Computed values

CaMg₁₄Nb [P-6m2, No. 187], -1.6% isotropic strain within the (0001) plane
functional: DFT (PBEsol)
lattice constant a: 6.316 Å
cell length c: 10.24 Å
ρ_calc: 2.221 g cm⁻³
avg. NN distance rNN: 3.047 Å
min. Ca–1NN distance: 3.158 Å
longest center-to-vertex distance in the Ca coordination polyhedron: 3.244 Å

SnGeSi [C2/m, No. 12], +0.5% isotropic strain within the (001) plane
functional: DFT (PBEsol)
lattice constant a: 13.86 Å
length of lattice vector b: 4.139 Å
cell length c: 5.875 Å
ρ_calc: 4.778 g cm⁻³
avg. NN distance rNN: 2.468 Å
min. Si–1NN distance: 2.355 Å

Pt₃NiGeSi₃ [Pm, No. 6], under an applied pressure of 16 GPa
functional: DFT (PBEsol)
lattice constant a: 5.336 Å
length of lattice vector b: 3.489 Å
cell length c: 5.796 Å
ρ_calc: 12.32 g cm⁻³
avg. NN distance rNN: 2.340 Å
min. Pt–1NN distance: 2.312 Å

Ta3NbO10 [Amm2], +1.6% biaxial strain in the (001) plane
functional: DFT (PBEsol)
lattice constant a: 7.255 Å
length of lattice vector b: 7.264 Å
cell length c: 9.376 Å
ρ_calc: 5.348 g cm⁻³
avg. NN distance rNN: 1.876 Å
min. Ta–1NN distance: 1.875 Å

Ba2ZrTiO6 [P4/mmm], -2.4% biaxial strain in the (001) plane
functional: DFT (PBEsol)
lattice constant a: 5.626 Å
cell length c: 4.176 Å
ρ_calc: 6.405 g cm⁻³
avg. NN distance rNN: 2.147 Å
min. Zr–1NN distance: 2.054 Å
longest center-to-vertex distance in the Zr coordination polyhedron: 2.088 Å

Cu₁₂Sn₂SiGe [Fmm2, No. 42], -3% isotropic strain within the (010) plane
functional: DFT (PBE)
lattice constant a: 8.250 Å
length of lattice vector b: 11.57 Å
cell length c: 9.014 Å
ρ_calc: 8.494 g cm⁻³
avg. NN distance rNN: 2.558 Å
min. Ge–1NN distance: 2.569 Å

CeLaZn₄ [Imm2, No. 44]
functional: DFT (PBEsol)
lattice constant a: 4.549 Å
length of lattice vector b: 7.327 Å
cell length c: 7.372 Å
ρ_calc: 7.306 g cm⁻³
avg. NN distance rNN: 2.738 Å
min. La–1NN distance: 3.087 Å

InGaPSb [R3m, No. 160], +1.5% isotropic strain within the (0001) plane
functional: DFT (PBEsol)
lattice constant a: 4.303 Å
cell length c: 20.58 Å
ρ_calc: 5.092 g cm⁻³
avg. NN distance rNN: 2.490 Å
min. Ga–1NN distance: 2.358 Å
longest center-to-vertex distance in the Ga coordination polyhedron: 2.641 Å

ordered Sn₀.₅Ge₀.₂₅Si₀.₂₅ [P-4m2, No. 115]
functional: DFT (PBEsol)
lattice constant a: 4.280 Å
cell length c: 6.046 Å
ρ_calc: 5.071 g cm⁻³
avg. NN distance rNN: 2.612 Å

Mn₂Cu₂GeSb [Pmm2, No. 25], +2% isotropic strain within the (100) plane
functional: DFT (PBEsol)
lattice constant a: 3.657 Å
length of lattice vector b: 3.911 Å
cell length c: 6.274 Å
ρ_calc: 7.982 g cm⁻³
avg. NN distance rNN: 2.537 Å
min. Cu–1NN distance: 2.513 Å

Pt2GeSi [Pmn21]
functional: DFT (PBE)
lattice constant a: 3.665 Å
length of lattice vector b: 5.805 Å
cell length c: 6.058 Å
ρ_calc: 12.65 g cm⁻³
avg. NN distance rNN: 2.480 Å

Sc₆InN₇ [Immm, No. 71], [010] axis strained uniaxially by -1.5%
functional: DFT (PBE)
lattice constant a: 3.232 Å
length of lattice vector b: 4.478 Å
cell length c: 22.57 Å
ρ_calc: 4.906 g cm⁻³
avg. NN distance rNN: 2.235 Å
min. In–1NN distance: 2.239 Å

Sn₂GeSiO₈ [Cmm2, No. 35], -2.4% isotropic strain within the (010) plane
functional: DFT (PBEsol)
lattice constant a: 6.254 Å
length of lattice vector b: 6.483 Å
cell length c: 5.883 Å
ρ_calc: 6.491 g cm⁻³
avg. NN distance rNN: 1.850 Å
min. Si–1NN distance: 1.759 Å

Ag₂InGaS₄ [I-4, No. 82], [001] axis strained uniaxially by -2.4%
functional: DFT (PBE)
lattice constant a: 5.902 Å
cell length c: 10.80 Å
ρ_calc: 4.664 g cm⁻³
avg. NN distance rNN: 2.402 Å
min. Ga–1NN distance: 2.314 Å
longest center-to-vertex distance in the Ga coordination polyhedron: 2.314 Å

CoZnSiO4 [Imma]
functional: DFT (PBEsol)
lattice constant a: 5.615 Å
length of lattice vector b: 5.760 Å
cell length c: 8.414 Å
ρ_calc: 5.282 g cm⁻³
avg. NN distance rNN: 1.851 Å
min. Co–1NN distance: 1.933 Å

HgSnSeTe [Ima2, No. 46], under an applied pressure of 6 GPa
functional: DFT (PBE)
lattice constant a: 7.032 Å
length of lattice vector b: 7.336 Å
cell length c: 7.731 Å
ρ_calc: 8.758 g cm⁻³
avg. NN distance rNN: 2.827 Å
min. Se–1NN distance: 2.716 Å

NbTa₂ReS₈ [P3m1, No. 156]
functional: rev-vdW-DF2
lattice constant a: 3.304 Å
cell length c: 24.06 Å
ρ_calc: 6.554 g cm⁻³
avg. NN distance rNN: 2.454 Å

CoNiTi2O6 [R3], +0.5% uniaxial strain along [0001]
functional: DFT (PBEsol)
lattice constant a: 5.004 Å
cell length c: 13.71 Å
ρ_calc: 5.182 g cm⁻³
avg. NN distance rNN: 1.905 Å
min. Ti–1NN distance: 1.875 Å
longest center-to-vertex distance in the Ti coordination polyhedron: 2.095 Å

ordered InP₀.₅As₀.₅ [P3m1, No. 156]
functional: DFT (PBE)
lattice constant a: 4.285 Å
cell length c: 7.045 Å
ρ_calc: 4.973 g cm⁻³
avg. NN distance rNN: 2.610 Å

RuNiSi₄ [R-3m, No. 166], under an applied pressure of 5 GPa
functional: DFT (PBEsol)
lattice constant a: 3.821 Å
cell length c: 19.24 Å
ρ_calc: 5.572 g cm⁻³
avg. NN distance rNN: 2.328 Å
min. Ni–1NN distance: 2.301 Å
longest center-to-vertex distance in the Ni coordination polyhedron: 2.340 Å

Ba2FeNbO6 [P4/mmm], P4/mmm order with 33% unlike pairs
functional: r2SCAN meta-GGA
remark: not the ground state
lattice constant a: 4.034 Å
cell length c: 8.262 Å
ρ_calc: 6.414 g cm⁻³
avg. NN distance rNN: 2.149 Å

ScInAlN₃ [Imm2, No. 44], [001] axis strained uniaxially by +0.8%
functional: DFT (PBEsol)
lattice constant a: 3.100 Å
length of lattice vector b: 4.455 Å
cell length c: 9.377 Å
ρ_calc: 5.868 g cm⁻³
avg. NN distance rNN: 2.129 Å
min. Sc–1NN distance: 2.146 Å

SnMgO2 [P21/m]
functional: DFT (PBEsol)
lattice constant a: 4.980 Å
length of lattice vector b: 3.516 Å
cell length c: 7.459 Å
ρ_calc: 4.570 g cm⁻³
avg. NN distance rNN: 2.035 Å
lattice angle β of the conventional cell: 103.1 °

ordered Ge₀.₅Sn₀.₅O₂ [P2₁, No. 4]
functional: DFT (PBE)
lattice constant a: 5.232 Å
length of lattice vector b: 4.944 Å
cell length c: 7.979 Å
ρ_calc: 4.108 g cm⁻³
avg. NN distance rNN: 1.837 Å
lattice angle β of the conventional cell: 90.14 °

LiZnPO4 [I-4], -1% uniaxial strain along [001]
functional: DFT (PBEsol)
lattice constant a: 4.746 Å
cell length c: 7.346 Å
ρ_calc: 3.357 g cm⁻³
avg. NN distance rNN: 1.672 Å
min. Li–1NN distance: 1.987 Å
longest center-to-vertex distance in the Li coordination polyhedron: 1.987 Å

Ga2NP [P3m1], +1.2% uniaxial strain along [0001]
functional: r2SCAN meta-GGA
lattice constant a: 3.506 Å
cell length c: 5.906 Å
ρ_calc: 4.872 g cm⁻³
avg. NN distance rNN: 2.074 Å
min. N–1NN distance: 1.968 Å
longest center-to-vertex distance in the N coordination polyhedron: 2.102 Å

SnC [P6₃mc, No. 186]
functional: r2SCAN meta-GGA
lattice constant a: 3.569 Å
cell length c: 11.67 Å
ρ_calc: 6.746 g cm⁻³
avg. NN distance rNN: 2.185 Å

TiSi₆C₇ [R3m, No. 160], -0.75% isotropic strain within the (0001) plane
functional: DFT (PBEsol)
lattice constant a: 3.081 Å
cell length c: 53.96 Å
ρ_calc: 3.375 g cm⁻³
avg. NN distance rNN: 1.889 Å
min. Ti–1NN distance: 1.971 Å
longest center-to-vertex distance in the Ti coordination polyhedron: 2.056 Å

Cs2PdC2 [P-3m1], at 0.5 GPa
functional: DFT (PBE)
lattice constant a: 5.680 Å
cell length c: 5.299 Å
ρ_calc: 4.445 g cm⁻³
avg. NN distance rNN: 2.242 Å
min. Pd–1NN distance: 2.015 Å
longest center-to-vertex distance in the Pd coordination polyhedron: 2.015 Å
lab value: Cs2PdC2 (P-3m1) at ambient pressure: a = 5.624 Å (X-ray powder diffraction)

Zr₂Al₃C₄ [P6₃/mmc, No. 194]
functional: r2SCAN meta-GGA
lattice constant a: 3.348 Å
cell length c: 22.21 Å
ρ_calc: 4.796 g cm⁻³
avg. NN distance rNN: 2.108 Å
min. Al–1NN distance: 1.933 Å
longest center-to-vertex distance in the Al coordination polyhedron: 2.050 Å
lab value: Zr2Al3C4 (P63/mmc): a = 3.34 Å (film, in-plane X-ray diffraction); Zr2Al3C4 (P63mc): density 4.73 g/cm³ (ceramic)

BaPbZr₂O₆ [Pmm2, No. 25], -1.5% isotropic strain within the (100) plane
functional: DFT (PBEsol)
lattice constant a: 4.199 Å
length of lattice vector b: 8.186 Å
cell length c: 4.133 Å
ρ_calc: 7.282 g cm⁻³
avg. NN distance rNN: 2.168 Å
min. O–1NN distance: 1.996 Å

V₂Mn₂AlB₃ [P6₃/mmc, No. 194]
functional: DFT (PBE)
lattice constant a: 2.975 Å
cell length c: 22.27 Å